Simulation summary

crystal; space group; case; experiment; functional; V/N [Å3/atom]
wurtzite AlSb; P6₃mc; -; AlSb (F-43m): volume = 28.86 Å³/atom (diffraction); MS2; 29
In3P2Sb; P3m1; -; -; PBE+D3(BJ); 28
CuPt-type Ga₂AsSb; -; under uniaxial strain of -3% in the [11̄00] direction; -; MACE-MPA-0 (machine-learned potential); 26
NiAl; C2/m; -2% biaxial strain in the (010) plane; unstrained NiAl (Pm-3m): volume = 11.96 Å³/atom (diffraction); r2SCAN meta-GGA; 12
monoclinic Hf1 Si2 Ti1; P2₁/m; (001) plane strained biaxially by +1.2%; -; GGA-PBEsol; 16
SnGeSb4Se8; Cm; -1.5% biaxial strain in the (010) plane; -; r2SCAN meta-GGA; 29
stishovite (SiO2); P42/mnm; -; volume = 7.77 Å³/atom (300 K, diffraction); GGA-PBE; 8
WTa3Si2Ge2; Pm; -; -; GGA-PBEsol; 16
rhombohedral Hf1 La2 O6 Pb1; R3̄; at 3 GPa; -; PBEsol+SOC; 15
NiIn2; Fm-3m; -; -; DFT-LDA; 18
hexagonal diamond Si; P63/mmc; -2.25% biaxial strain in the (0001) plane; unstrained Si (Fd-3m): volume = 20.02 Å³/atom (298 K, diffraction); revPBE; 20
Ta8C3N5; Pmmm; Pmmm order with 54% unlike pairs; -; MACE-MPA-0 (machine-learned potential); 11
cubic perovskite CsPbCl₃; -; -; volume = 35.22 Å³/atom (diffraction); GGA-PBEsol; 36
orthorhombic Hf1 Nb1 Si4 Ti2; Pmmm; at 6 GPa; -; GGA-PBE; 15
tetragonal La1 Lu2 O6 Y1; P4/mmm; -; -; MACE-MPA-0 (machine-learned potential); 15
pyrite-type ZnSe₂; Pa3̄; -; -; DFT-LDA; 20
L12 Fe3Al; Pm-3m; -; -; WC; 12
trigonal Al1 B1 P2; P3m1; -; -; GGA-PBE; 16
VSe; Cmcm; at 2 GPa; VSe (P63/mmc) at ambient pressure: volume = 16.59 Å³/atom (diffraction); GGA-PBEsol; 16
RuCoPdNi; Pmmm; -; -; PET-OMat-S (machine-learned potential); 13
trigonal Ge1 Si5; P3m1; -; -; PET-MAD-S 1.6 (machine-learned potential); 21
trigonal Al1 As1 Ga2 P2; P3m1; -; -; GFN1-xTB (tight binding); 22
tetragonal Ru2 Ta1 Ti1; P4/mmm; at 4 GPa; -; r2SCAN meta-GGA; 15
InGa3Se2S2; P3m1; -; -; PBE+D3(BJ); 24